With Stillinger-Weber (force field), we obtain for ordered ZnS0.5Te0.5 in R3m, no. 160 a lowest optical-branch frequency at the BZ center (negative for an imaginary mode) of 49.36 cm⁻¹.
With hybrid DFT (HSE06), we obtain for BaMg3Rh2 in P6/mmm, no. 191 a density of electronic states g(E) within roughly 0.2 eV on either side of the Fermi level of 0.316 states/eV per atom, a shear modulus (VRH average) of 25.29 GPa, a Young's modulus E in the Hill approximation of 66.64 GPa, a C11 of 80.91 GPa, a C12 of 45.20 GPa and a C13 of 49.03 GPa.
With hybrid DFT (HSE06), we obtain for Cd5S4Se2Sn in P-3m1, no. 164 a ΔHf of -0.6 eV atom⁻¹.
Calculations on Ag2Cs2S4Ti in C222, no. 21 with DFT (r2SCAN) yield a mean atomic volume of 28 A^3/atom. Measurements on Ag2Cs2S4Ti (P42/mcm) find a volume of 27.35 Å³/atom (153 K, diffraction).
With BEEF-vdW, we obtain for FeIr2Mg3 in P4/mmm, no. 123 (remark: not the ground state) a density of electronic states g(E) within roughly 0.2 eV on either side of the Fermi level of 0.594 states/eV per atom, a spin polarization near the Fermi level of -53.46 % and a max. atomic spin moment ms of 2.700 μB.
With PET-OMAD-S (machine-learned potential), we obtain for ZrNbTa2Ge2 in P4mm a lowest optical-branch frequency at the BZ center (negative for an imaginary mode) of 97.80 cm⁻¹.
With PET-OMAD-S (machine-learned potential), we obtain for BaCaTe3Zn in Cmcm, no. 63 a mean atomic volume of 32 A^3/atom.
Calculations on CrW3Cu4Al4 in I4mm with DFT (r2SCAN) yield a crystallographic density Dx of 9.733 g/cm³, an average nearest-neighbor distance of 2.550 Å, a lattice parameter along the a axis of 4.406 Å, a lattice constant c of 16.97 Å, a mean nearest-neighbour (NN) distance of chromium for a coordination number of 14 of 2.815 Å and a mean nearest-neighbour (NN) distance of tungsten for a coordination number of 14 of 2.819 Å.
With DFT (LDA), we obtain for SrSiO3 in R-3 a computed minimum vertical band gap of 5.567 eV.
With DFT (r2SCAN), we obtain for AtLa3O4 in P4/mmm, no. 123 a ΔHf of -3.5 eV atom⁻¹.
With r2SCAN+D3(BJ), we obtain for ordered AlSCl0.5Br0.5 in Cm, no. 8 ((010) biaxial strain, ε = +2.4%) (remark: without LO-TO splitting) a highest optical phonon frequency at Γ of 569 cm⁻¹.
Calculations on CdIn2PbAs4 in I-42m with DFT (r2SCAN) yield a ΔHf of -0.2 eV atom⁻¹.
Calculations on La4Sc in I4/m with optPBE-vdW yield a computed band gap of 0.0 eV.
With DFT-PBEsol, we obtain for Nb3AsN in Pm-3m a density of electronic states g(E) within roughly 0.2 eV on either side of the Fermi level of 0.346 states/eV per atom, a shear modulus (VRH average) of 85.69 GPa, a Young's modulus E in the Hill approximation of 227.8 GPa, a C11 of 442.3 GPa, a C12 of 112.6 GPa and a C44 of 53.52 GPa.
With DFT (r2SCAN), we obtain for ordered Mg0.5Zn0.5S in I-42d, no. 122 a mean atomic volume of 21 A^3/atom.
Calculations on GaAl2N3 in Imm2 (at 9 GPa) with hybrid DFT (HSE06) yield a computed minimum vertical band gap of 4.673 eV. Measurements on GaAl2N3 (alloy, P63mc) find a band gap of 4.87 eV (film, optical transmittance and reflectance).